Simulation summary

Ca2O8TeW (space group I-4) by HSE06@PBE => calculated direct band gap 4.837 eV
F6Na2V (space group P-3m1) by PBE+D3(BJ) => spin polarization near the Fermi level 100 %, maximum site-projected spin moment 0.962 μ_B
silver tantalate (space group R-3c) by HSE => calculated Eg 3.18 eV
C3Li2 (space group C2/m), on the lattice of Li2N3 by PBE+D3(BJ) => density of states N(E) averaged over approximately EF ± 0.2 eV 0.195 states/eV per atom
AlInN2 (space group P3m1), +0.5% biaxial strain in the (0001) plane by GGA-PBE => harmonic mean of the directional hole effective masses 0.405 mₑ, E(ε) − E(0) 0.628 meV atom⁻¹, mean biaxial stress (tension positive) 1.487 GPa
2H-carborundum, -2.25% uniaxial strain along [11-20], other dimensions held by GFN1-xTB (tight binding) => calculated direct band gap 4.107 eV; vs experimental value: unstrained SiC (cubic, F-43m): smallest direct gap 6.0 eV (300 K)
hcp elemental lithium by PET-MAD-S 1.6 (machine-learned potential) => B0 13 GPa; vs experimental value: Li (bcc, Im-3m): bulk modulus 11.8 GPa
GeSi (space group C2/c) by GGA-PBEsol => calculated Eg 0.43 eV; vs experimental value: Si0.5Ge0.5 (alloy, amorphous): optical gap 1.45 eV (film, hydrogenated a-Si,Ge:H, about 50 at.% Ge, glow discharge, Tauc plot)
bismuth oxyselenide (space group I4/mmm), +2.4% biaxial strain in the (110) plane by GGA-PBEsol => average volume per atom 18.9 Å3/atom; vs experimental value: unstrained Bi2O2Se (I4/mmm): volume 18.49 Å³/atom (diffraction)
AuNi2TiZn2 (space group P4mm), -2.4% biaxial strain in the (100) plane by PET-OMAD-S (machine-learned potential) => average volume per atom 13.2 Å3/atom
Heusler AlRu2Ti by SevenNet-l3i5 (machine-learned potential) => average volume per atom 14.2 Å3/atom
Ge3N8Si3 (space group C2) by DFT-LDA (remark: doubtful) => harmonic mean of the directional hole effective masses 1.329 mₑ
Cs2PdF6 (space group Fm-3m) by SCAN => harmonic mean of the directional hole effective masses 5.180 mₑ
Hf2IrAgSn2 (space group R3m), -1.6% uniaxial strain along [1-100] by DFT-LDA => average lateral strain 0.496 %
HfN2W (space group P3m1) by GGA-PBEsol => lattice constant a 3.136 angstrom, cell length c 6.067 angstrom, calculated density 12.54 g/cm³, average nearest-neighbor distance 1.996 angstrom
Co2Fe5 (space group C2/m) by GGA-PBE => density of states N(E) averaged over approximately EF ± 0.2 eV 0.673 states/eV per atom, spin polarization near the Fermi level -9.86 %, maximum site-projected spin moment 2.571 μ_B